DFT results

sudovikovite (PtSe2) was studied in optB88-vdW, where its atomic volume equals 22 Å^3/atom. As measured, it has a volume of 20.18 Å³/atom (diffraction).
monoclinic Mo4S3Te5 [Pm] was studied in PBE+D3(BJ), where its formation energy from the elements equals -0.4 eV per atom.
Within PBE, a (11-20)-oriented surface of rhombohedral AlInCTe [R3m] (7.1 Å film) (remark: doubtful: it includes the strain energy of another functional's geometry) is found to have a specific surface energy of 0.2 J/m^2.
Within revPBE, trigonal MoWC2 [P-3m1] is found to have a density of states within about 0.2 eV of the Fermi energy of 0.346 states/eV per atom and an avg. Fermi velocity v_F of 3.768 10⁵ m/s.
A (11-20)-oriented surface of trigonal AlGaNAs [P3m1] (7.0 Å film) was studied in LDA, where its IP equals 5.0 eV.
Within PBEsol, orthorhombic Zn4MgS4O [Imm2] is found to have a calculated energy gap of 1.6 eV.
The (100) surface of VMoGe4 [P21/m] (12.6 Å film) was studied in PBEsol, where its work function equals 4.8 eV.
Within LDA, the (001) surface of MgCuO2 [I41/amd] (9.1 Å film) (remark: doubtful) is found to have an extent of the slab's atomic coordinates along the surface normal of 6.896 Å.
Within PBEsol, a (11-20)-oriented surface of trigonal Sn2ZnNi [P-3m1] (8.3 Å film) is found to have a mean distance to the closest neighbouring atom of 2.531 Å, an extent of the slab's atomic coordinates along the surface normal of 6.384 Å and a min. internuclear distance of 2.492 Å.
A neutral monovacancy in A7 Sb (32-atom cell) was studied in r²SCAN, where its density of states within about 0.4 eV of the Fermi energy equals 0.294 states/eV per atom.
An atomically thin sheet of rhombohedral GeSb2Se2Te2 [R3m] (1 layer) was studied in HSEsol (remark: doubtful), where its CBM depth below vacuum equals 5.2 eV.
cubic Ga4AsN3 [P-43m] was studied in PET-MAD-S 1.6 (machine-learned potential), where its B_0 equals 138 GPa.
Within rev-vdW-DF2, an I atom occupying a Se lattice site (next to 3 Pt) in trigonal PtTaSe4 [P-3m1] (1 in 16) is found to have a density of states within about 0.4 eV of the Fermi energy of 0.441 states/eV per atom.
The neutral S vacancy in a sheet of In2SeS (36-atom cell) was studied in HSE03, where its calculated largest energy gap near the Fermi level equals 1.309 eV and its calculated HOMO-LUMO gap equals 1.309 eV.
A (010) film of CoMnP2 (about 10 Å thick (on the ordered crystal's own axes), with Sb for the outermost P) was studied in PBEsol, where its density of states within about 0.2 eV of the Fermi energy equals 0.830 states/eV per atom, its spin polarisation of the electronic states near the Fermi level equals -33.53 % and its highest spin magnetic moment among all atomic sites equals 2.690 μ_B.
A (11-20)-oriented surface of hexagonal FeTe [P6_3/mmc] (4.0 Å film) was studied in PBEsol, where its work function equals 4.4 eV. Measurements on FeTe (P4/nmm) find a work function of 4.43 eV (film, 10 layers, (001) face, UPS).